When SrTa2O6 (Pnma) is measured, the volume is 13.12 Å³/atom (diffraction). We ran a learned potential, on a structure that the potential relaxed and DFT didn't on SrTa$_{2}$O$_{6}$ (space group P4/mmm, No. 123) and found that its volume of the MLFF-optimized structure without DFT optimization is 13.56 Å³/atom, its formation energy from a machine-learning potential on its own relaxed structure without DFT relaxation is -3.287 eV/atom and its ML-potential decomposition energy (negative if stable, structure relaxed by the potential and not by DFT) is 30 meV per atom. We ran a learned potential, on a structure that the potential relaxed and DFT didn't on Li31GdPO8Cl15 (space group P1) and found that its volume of the MLFF-optimized structure without DFT optimization is 13.56 Å³/atom, its formation energy from a machine-learning potential on its own relaxed structure without DFT relaxation is -2.045 eV/atom and its ML-potential decomposition energy (negative if stable, structure relaxed by the potential and not by DFT) is 58 meV per atom. When HfSb2 (Pnnm) is measured, the volume is 24.00 Å³/atom (diffraction). We ran a learned potential, on a structure that the potential relaxed and DFT didn't on HfSb$_{2}$ (space group Cmcm, No. 63) and found that its volume of the MLFF-optimized structure without DFT optimization is 25.49 Å³/atom, its formation energy from a machine-learning potential on its own relaxed structure without DFT relaxation is -0.358 eV/atom and its ML-potential decomposition energy (negative if stable, structure relaxed by the potential and not by DFT) is 201 meV per atom. We ran a learned potential, on a structure that the potential relaxed and DFT didn't on Na$_{2}$Hf$_{5}$Ti$_{2}$N$_{8}$ (space group P$\bar{3}$m1, No. 164) and found that its volume of the MLFF-optimized structure without DFT optimization is 12.41 Å³/atom, its formation energy from a machine-learning potential on its own relaxed structure without DFT relaxation is -1.590 eV/atom and its ML-potential decomposition energy (negative if stable, structure relaxed by the potential and not by DFT) is 63 meV per atom. We ran a learned potential, on a structure that the potential relaxed and DFT didn't on K$_{3}$Sc$_{7}$Zr$_{3}$Se$_{10}$S$_{5}$ (space group Cm, No. 8) and found that its volume of the MLFF-optimized structure without DFT optimization is 23.85 Å³/atom, its formation energy from a machine-learning potential on its own relaxed structure without DFT relaxation is -1.849 eV/atom and its ML-potential decomposition energy (negative if stable, structure relaxed by the potential and not by DFT) is 81 meV per atom. Measurements on K5As4 (C2/m) find a formation enthalpy of -452.7 kJ/mol (298 K). We ran a learned potential, on a structure that the potential relaxed and DFT didn't on K$_{5}$As$_{4}$ (space group I4/m, No. 87) and found that its volume of the MLFF-optimized structure without DFT optimization is 36.55 Å³/atom, its formation energy from a machine-learning potential on its own relaxed structure without DFT relaxation is -0.316 eV/atom and its ML-potential decomposition energy (negative if stable, structure relaxed by the potential and not by DFT) is 189 meV per atom. We ran a learned potential, on a structure that the potential relaxed and DFT didn't on Mg$_{2}$RuTe$_{3}$ (space group P$\bar{3}$1m, No. 162) and found that its volume of the MLFF-optimized structure without DFT optimization is 22.98 Å³/atom, its formation energy from a machine-learning potential on its own relaxed structure without DFT relaxation is -0.597 eV/atom and its ML-potential decomposition energy (negative if stable, structure relaxed by the potential and not by DFT) is 227 meV per atom. When Ba$_{2}$Nd$_{2}$Hg$_{2}$H (space group I$\bar{4}$, No. 82) is calculated with a learned potential, on a structure that the potential relaxed and DFT didn't, the volume of the MLFF-optimized structure without DFT optimization is 30.30 Å³/atom, the formation energy from a machine-learning potential on its own relaxed structure without DFT relaxation is -0.453 eV/atom and the ML-potential decomposition energy (negative if stable, structure relaxed by the potential and not by DFT) is 59 meV per atom.